monoclinic Na$_2$PuSn$_3$Se$_6$ [#12]
functional: r2SCAN+rVV10
volume per atom: 26.4 Å³ per atom

La2NiS [Cmcm]
functional: r2SCAN meta-GGA
volume per atom: 24.8 Å³ per atom

triclinic C$_{19}$H$_{14}$F$_2$O$_5$ [#2]
functional: r2SCAN+rVV10
volume per atom: 9.5 Å³ per atom

tetragonal MoNi$_6$Ga [#123]
functional: r2SCAN meta-GGA
volume per atom: 11.3 Å³ per atom

BaSi(BO3)2 [R-3]
functional: r2SCAN meta-GGA
volume per atom: 11.0 Å³ per atom

monoclinic LiBaPmSe$_3$ [#11]
functional: r2SCAN+rVV10
volume per atom: 28.5 Å³ per atom

KMnF4 [P21/c]
functional: r2SCAN+U
volume per atom: 14.2 Å³ per atom
expt.: volume 14.15 Å³/atom (293 K, diffraction)

tetragonal Sr$_2$Pd$_5$Sb$_2$ [#123]
functional: r2SCAN meta-GGA
volume per atom: 21.9 Å³ per atom

triclinic Gd$_2$CuPo$_2$O$_6$(SO$_4$)$_2$ [#2]
functional: r2SCAN+U
volume per atom: 13.7 Å³ per atom

LiNpZrSe4 [Imma]
functional: r2SCAN+rVV10
volume per atom: 26.8 Å³ per atom

tetragonal YMg$_2$ZrAu$_4$ [#123]
functional: r2SCAN meta-GGA
volume per atom: 19.6 Å³ per atom

rhombohedral Sc$_8$Ge$_3$Se$_4$S [#166]
functional: r2SCAN meta-GGA
volume per atom: 20.4 Å³ per atom

orthorhombic Ga$_{10}$Si$_2$O$_{19}$ [#36]
functional: r2SCAN meta-GGA
volume per atom: 11.8 Å³ per atom

cubic Nd$_3$Ga [#221]
functional: r2SCAN meta-GGA
volume per atom: 28.5 Å³ per atom

triclinic C$_6$H$_7$ClN$_2$O$_2$ [#2]
functional: r2SCAN+rVV10
volume per atom: 10.2 Å³ per atom
expt.: volume 10.72 Å³/atom (170 K, diffraction)

monoclinic LiEu$_2$RuO$_6$ [#14]
functional: r2SCAN meta-GGA
volume per atom: 11.6 Å³ per atom

rhombohedral Mn$_4$Co$_3$ [#148]
functional: r2SCAN meta-GGA
volume per atom: 11.9 Å³ per atom

monoclinic Cs$_3$PtP$_2$ [#15]
functional: r2SCAN+rVV10
volume per atom: 33.9 Å³ per atom

monoclinic Li$_3$PaZr$_2$S$_6$ [#12]
functional: r2SCAN meta-GGA
volume per atom: 18.6 Å³ per atom

KMo2O6F [C2/c]
functional: r2SCAN meta-GGA
volume per atom: 13.8 Å³ per atom

trigonal Nb$_6$C$_2$N [#164]
functional: r2SCAN meta-GGA
volume per atom: 13.8 Å³ per atom

orthorhombic ZrTiPt [#74]
functional: r2SCAN meta-GGA
volume per atom: 17.9 Å³ per atom

monoclinic Cs$_4$HI$_2$Br [#10]
functional: r2SCAN+rVV10
volume per atom: 48.2 Å³ per atom

monoclinic LaMoB$_3$ [#11]
functional: r2SCAN meta-GGA
volume per atom: 12.2 Å³ per atom

orthorhombic Rb$_3$TlSb$_2$ [#72]
functional: r2SCAN+rVV10
volume per atom: 43.3 Å³ per atom

orthorhombic BaInAs [#62]
functional: r2SCAN+rVV10
volume per atom: 31.6 Å³ per atom

triclinic C$_4$H$_4$Mn$_3$O$_{10}$P$_2$ [#2]
functional: r2SCAN+U+rVV10
volume per atom: 10.7 Å³ per atom
expt.: volume 10.93 Å³/atom (293 K, diffraction)

orthorhombic CaAu$_4$Sn$_5$ [#71]
functional: r2SCAN meta-GGA
volume per atom: 25.9 Å³ per atom

cubic MgTiPdPt [#216]
functional: r2SCAN meta-GGA
volume per atom: 15.6 Å³ per atom

tetragonal Ni$_{14}$GaSb [#123]
functional: r2SCAN meta-GGA
volume per atom: 11.2 Å³ per atom

CrNi12Al3 [P4/mmm]
functional: r2SCAN meta-GGA
volume per atom: 10.9 Å³ per atom

orthorhombic Sr$_6$MgIn$_5$ [#71]
functional: r2SCAN meta-GGA
volume per atom: 33.8 Å³ per atom